HSE06 gives Sm3InS6 in Pnnm (remark: 4f levels left out) a computed energy gap of 1.62 eV. HSE06 predicts that tetragonal GaMg$_{2}$LiTe$_{4}$ in I$\bar{4}$2m, #121 has a computed energy gap of 2.67 eV. HSE06 gives cubic YBaKH$_{6}$ in F$\bar{4}$3m, #216 a computed energy gap of 3.25 eV. r²SCAN+U+rVV10 predicts that triclinic CuCrO$_{4}$ (copper(II) chromate) in P$\bar{1}$, #2 has a computed energy gap of 2.01 eV. r²SCAN+U gives NiAlCrGeO6 in R3 a computed energy gap of 3.70 eV. HSE06 gives triclinic Bi$_{2}$La$_{4}$O$_{9}$ in P1, #1 a computed energy gap of 3.61 eV. HSE06 predicts that tetragonal Hf$_{3}$SiO$_{8}$ in I$\bar{4}$2m, #121 has a computed energy gap of 6.32 eV. HSE06 predicts that BiInO2(OH)2 in Cm has a computed energy gap of 2.78 eV. HSE06 predicts that cubic RhBiS in P2$_{1}$3, #198 has a computed energy gap of 0.95 eV. r2SCAN gives triclinic AlHf$_{8}$Ge$_{14}$O$_{48}$As in P1, #1 (non-spin-polarized) a computed energy gap of 4.33 eV. r²SCAN+U+rVV10 predicts that Cu(NO3)2 in I41/a has a computed energy gap of 1.88 eV. HSE06 gives Mg9Ni6Ga4O21 in P-1 a computed energy gap of 4.55 eV. PBEsol gives hexagonal CuPt in P$\bar{6}$m2, #187 a computed energy gap of 0.00 eV. HSE06 predicts that Hf2N2Po in Immm has a computed energy gap of 0.78 eV. PBEsol gives monoclinic Hf$_{2}$Y$_{3}$RbO$_{9}$ in P2$_{1}$/m, #11 a computed energy gap of 3.51 eV. HSE06 with spin-orbit coupling gives tetragonal BiLiS$_{2}$ in I4$_{1}$/amd, #141 a computed energy gap of 0.14 eV. HSE06 gives AlHfO3F in Pc a computed energy gap of 6.47 eV. r2SCAN predicts that monoclinic AuCu in C2/m, #12 has a computed energy gap of 0.00 eV. r2SCAN predicts that tetragonal AlCd$_{2}$AgO$_{4}$ in I$\bar{4}$, #82 has a computed energy gap of 0.34 eV. G0W0 with spin-orbit coupling predicts that monoclinic BiK$_{3}$O in Cm, #8 has a computed energy gap of 1.24 eV. HSE06 gives tetragonal Na$_{4}$O$_{3}$H$_{2}$ in I4/mmm, #139 a computed energy gap of 3.46 eV. HSE06 gives α-LiFeO2-type lithium indium oxide a computed energy gap of 3.39 eV. When it is measured, the band gap is 4.0 eV (tetragonal, powder, UV-vis diffuse reflectance). HSEsol predicts that tetragonal Al$_{2}$ZnP$_{4}$H$_{4}$ in I$\bar{4}$, #82 has a computed energy gap of 2.95 eV. HSE06 predicts that Al2Hf2O7 in Fd-3m has a computed energy gap of 4.77 eV. HSE06 gives tetragonal Ga$_{2}$Mg$_{2}$SrN$_{4}$ in P4/m, #83 a computed energy gap of 2.87 eV. r2SCAN gives monoclinic TlVO$_{3}$ (thallium metavanadate) in Pc, #7 a computed energy gap of 2.27 eV. HSE06 predicts that trigonal Tc$_{4}$Mo$_{18}$Nb$_{3}$S$_{47}$ in P31m, #157 has a computed energy gap of 0.84 eV. r2SCAN gives rhombohedral AlCo$_{3}$Fe$_{5}$Zr$_{3}$ in R3m, #160 a computed energy gap of 0.00 eV. HSE06 gives rhombohedral ordered GaGe$_{0.5}$Si$_{0.5}$Se in R3m, #160 a computed energy gap of 1.40 eV. G0W0 with spin-orbit coupling gives orthorhombic Sn$_{7}$TiO$_{16}$ in Immm, #71 a computed energy gap of 3.74 eV. r2SCAN predicts that orthorhombic W$_{2}$Ta$_{2}$C$_{3}$ in Pmc2$_{1}$, #26 has a computed energy gap of 0.00 eV. r2SCAN gives rhombohedral CoNi$_{3}$Te$_{8}$ in R$\bar{3}$, #148 a computed energy gap of 0.00 eV.